DFT results

| Formula | Symmetry | Functional | Result | experimental value |
|---|---|---|---|---|
| Sc2Rh2In3 | C2/m | r²SCAN | mean net atomic charge of Sc from Bader analysis 1.57 e; mean net atomic charge of Rh from Bader analysis -1.50 e; mean net atomic charge of In from Bader analysis -0.04 e | - |
| lead selenate | No. 14 | r2SCAN with spin–orbit coupling | r²SCAN bandgap including SOC 3.82 eV | band gap = 4.3 eV (powder, diffuse reflectance) |
| MnGeON | No. 129 | r2SCAN+rVV10 | electronic density of states at the Fermi level N(EF) 0.011 per eV per atom | - |
| Ti3Mn2In | No. 123 | r²SCAN | average interband ε₂ between 800 and 2500 nm 27 | - |
| MnPdTiSe4 | No. 8 | r²SCAN | magnitude of CQ(Ti) 16.2 MHz; highest nuclear quadrupole resonance frequency of titanium 3.46 MHz | - |
| C13H13Cl2NO | No. 4 | r2SCAN+rVV10 | electron density-of-states effective mass 8.2 m₀; effective density of states in the conduction band at room temperature 5.9e+20 cm^-3; energy separation to the next conduction band 0.00 eV; effective mass of holes 13 m₀; hole DOS effective mass 7.7 m₀; valence band effective density of states Nv at room temperature 5.4e+20 cm^-3 | - |
| HoSI | No. 59 | r2SCAN+rVV10 shifted to the HSE06 gap | zero-frequency electronic refractive index 2.18; high-frequency relative permittivity 4.75; n at 589 nm 2.29; Δn(λ → ∞) 0.094; double refraction for 589 nm light 0.120; Vd 15 | - |
| Rb4Pa3US12 | Im-3m | r2SCAN+rVV10 | U spin moment magnitude (with SOC) 1.07 Bohr magnetons | - |
| Cr3TeO8 | No. 186 | r2SCAN+U | electron density-of-states effective mass 3.7 m₀; effective density of states in the conduction band at room temperature 1.8e+20 cm^-3; separation between the lowest conduction band and the next one of the same spin 0.00 eV; energy separation to the opposite-spin conduction band minimum 1.96 eV; effective mass of holes 3.7 m₀; hole DOS effective mass 8.5 m₀ | - |
| Ir3InB2 | No. 51 | r²SCAN | volume-specific absorption cross-section σ_abs/V of a small sphere in H₂O (400–700 nm) 12 μm²/μm³; volume-specific absorption cross-section σ_abs/V of a small sphere in H₂O (700–1350 nm) 6.3 μm²/μm³ | - |
| nickel trifluoride | No. 10 | HSE06 | computed lowest direct bandgap 5.05 eV | - |
| Ca2Ni | Cmcm | r²SCAN | orbital-resolved DOS at EF for Ca 3d (eV⁻¹ per Ca atom) 0.43; orbital-resolved DOS at EF for Ni 3d (eV⁻¹ per Ni atom) 0.45 | - |
| Mg2PtZn3 | No. 166 | r²SCAN | electronic density of states at the Fermi level N(EF) 0.27 per eV per atom | - |
| CaMg4Zn2 | No. 65 | r²SCAN | wavelength of the dip in R(λ) 600 nm; minimum reflectance of the dip 71 % | - |
| ordered YNi2As0.5P1.5 | No. 115 | r²SCAN | occupied As 4p band center relative to the Fermi level -5.10 eV; per-atom electron population of the occupied P(3p) states 3.8; occupied P 3p band center relative to the Fermi level -4.79 eV | - |
| Ta4Cr3Mn | No. 123 | r²SCAN | fractional change in magnetic moment per fractional change in volume 3.59; hydrostatic bulk modulus 217 GPa | - |
| SrCaLa2Te4 | P2/m | r2SCAN+rVV10 | Re(ε) at 633 nm 3.1; imaginary permittivity ε″ at 633 nm 2.1 | - |
| ZnScTe | R-3m | HSE06 | computed band gap Eg 0.00 eV | - |
| Rb2TlErF6 | No. 14 | r²SCAN | electron density-of-states effective mass 2.0 m₀; effective density of states in the conduction band at room temperature 7.3e+19 cm^-3; energy separation to the next conduction band 0.00 eV; effective mass of holes 1.8 m₀; hole DOS effective mass 3.9 m₀; valence band effective density of states Nv at room temperature 1.9e+20 cm^-3 | - |
| half-Heusler MnAuSb | - | r²SCAN | dNN(Mn–Au) 2.74 Å; dNN(Mn–Sb) 2.74 Å | - |
| Fr3RbTe2 | No. 115 | r2SCAN+rVV10 | dNN(Fr–Te) 3.81 Å; dNN(Rb–Te) 3.81 Å | - |
| La2RhPt7P | No. 38 | r²SCAN | average atomic basin volume of lanthanum from Bader analysis 19.8 Å3; average atomic basin volume of rhodium from Bader analysis 19.6 Å3; average atomic basin volume of platinum from Bader analysis 18.6 Å3; average atomic basin volume of phosphorus from Bader analysis 13.4 Å3 | - |
| SrCaPb | Pnma | r²SCAN | C44 24.2 GPa; C55 18.9 GPa; C66 26.1 GPa | - |
| Sc6GeSb2Se3 | No. 12 | r²SCAN | per-atom electron population of the occupied Sb(5s) states 1.6; occupied Sb 5s band center relative to the Fermi level -10.01 eV; per-atom electron population of the occupied Sb(5p) states 4.0; occupied Sb 5p band center relative to the Fermi level -3.01 eV; per-atom electron population of the occupied Se(4p) states 4.8; occupied Se 4p band center relative to the Fermi level -4.83 eV | - |
| La2Cu3AuGe4 | P-4m2 | r²SCAN | bulk resistivity times mean free path along the axis where the product is largest 26.8 ×10⁻¹⁶ Ω m² | - |
| Ba6AuZn2N | No. 14 | r²SCAN | per-atom electron population of the occupied Ba(5p) states 6.0; occupied Ba 5p band center relative to the Fermi level -14.26 eV; per-atom electron population of the occupied Au(5d) states 9.9; occupied Au 5d band center relative to the Fermi level -4.90 eV; per-atom electron population of the occupied Zn(3d) states 10; occupied Zn 3d band center relative to the Fermi level -7.25 eV | - |
| Mo5Rh4Pd | No. 123 | r²SCAN | mean atomic volume 14.6 Å^3/atom | - |
| Ba3CeU2O9 | No. 156 | r2SCAN+U | magnetization 0.086 T | - |
| PtCu4Si | No. 12 | r²SCAN | dNN(Cu–Si) 2.41 Å; dNN(Pt–Si) 2.49 Å | - |
| Ti2PdPt | P4/mmm | r²SCAN | site-averaged Ti spin moment (incl. induced contributions) 0.78 Bohr magnetons | - |
| CeBi2O4Te | No. 123 | r2SCAN+U | bismuth electric field gradient (Vzz) -11.4 ×10²¹ V/m²; EFG asymmetry parameter η at the Bi site 0.00; magnitude of CQ(Bi) 116 MHz; highest nuclear quadrupole resonance frequency of bismuth 19.3 MHz; oxygen electric field gradient (Vzz) 4.03 ×10²¹ V/m²; EFG asymmetry parameter η at the O site 0.99 | - |
| KHfF5 | No. 71 | r2SCAN shifted to the HSE06 gap | zero-frequency electronic refractive index 1.37; high-frequency relative permittivity 1.89; n at 589 nm 1.38; Δn(λ → ∞) 0.039; double refraction for 589 nm light 0.041; Vd 89 | - |